DFT results

Zr₃Cd₂O₈ [No. 12] ([001] axis strained by -2.4%, remaining dimensions unchanged) was studied in HSE06, where its calculated Eg (direct) equals 5.129 eV.

Within HSE06, Li7O2Cl3 [I4/mmm] (at 1.5 GPa) is found to have a calculated Eg (direct) of 6.844 eV.

Nb₂Cu₄TlKS₈ [No. 6] (+2% isotropic strain within the (100) plane) was studied in DD-RSH-CAM+SOC, where its calculated Eg (direct) equals 3.112 eV.

2H-SiC [P63mc] (-1.2% uniaxial strain along [1-100]) was studied in evGW0@r²SCAN, where its calculated Eg (direct) equals 5.264 eV. Experiment gives unstrained SiC (cubic, F-43m) a smallest direct gap of 6.0 eV (300 K).

AgGaTe2 [I-42d] (+3% biaxial strain in the (110) plane) was studied in DD-r²SCANH, where its calculated Eg (direct) equals 1.099 eV. In the lab, unstrained AgGaTe2 (I-42d) shows a band gap of 1.32 eV.

Mg₆SSe₂Te₃ [No. 6] (+1.2% isotropic strain within the (100) plane) was studied in PBE0, where its calculated Eg (direct) equals 3.510 eV.

Within r²SCAN+D3(BJ)-ATM, Mg2MoO5 [Cmcm] is found to have a calculated Eg (direct) of 2.421 eV.

Within HSE06, Ga₄C₃ [No. 166] is found to have a calculated Eg (direct) of 2.131 eV and a harmonic average of the effective mass of holes over crystal directions of 0.379 m_0.

HfCu₂Se₃ [No. 11] was studied in M06-SX, where its calculated Eg (direct) equals 1.556 eV.

Within GW (G0W0@r²SCAN), GaSe (gallium monoselenide) [No. 58] is found to have a calculated Eg (direct) of 2.547 eV. Experiment gives GaSe (phase not stated) a smallest direct gap of 2.0 eV (single crystal, 298 K, E0 reflection peak at zone centre, same for both polarizations).

Within HSE06, ordered CdSe₀.₆Te₀.₄ [No. 160] (ε_[0001] = +0.75%, uniaxial) is found to have a calculated Eg (direct) of 0.952 eV, an E_strain of 0.319 meV per atom and a tension-positive uniaxial stress of 0.437 GPa. Measurements on CdSe0.6Te0.4 (hexagonal, P63mc) find a band gap of 1.55 eV (film, optical absorption).

SnS₂ (stannic sulfide) [No. 166] (+1.6% isotropic strain within the (0001) plane) was studied in HSE06+D3(BJ), where its calculated Eg (direct) equals 2.492 eV, its E_strain equals 5.779 meV per atom and its mean biaxial stress (tension positive) equals 2.590 GPa. As measured, unstrained SnS2 (P-3m1) has a smallest direct gap of 2.88 eV (optical measurement).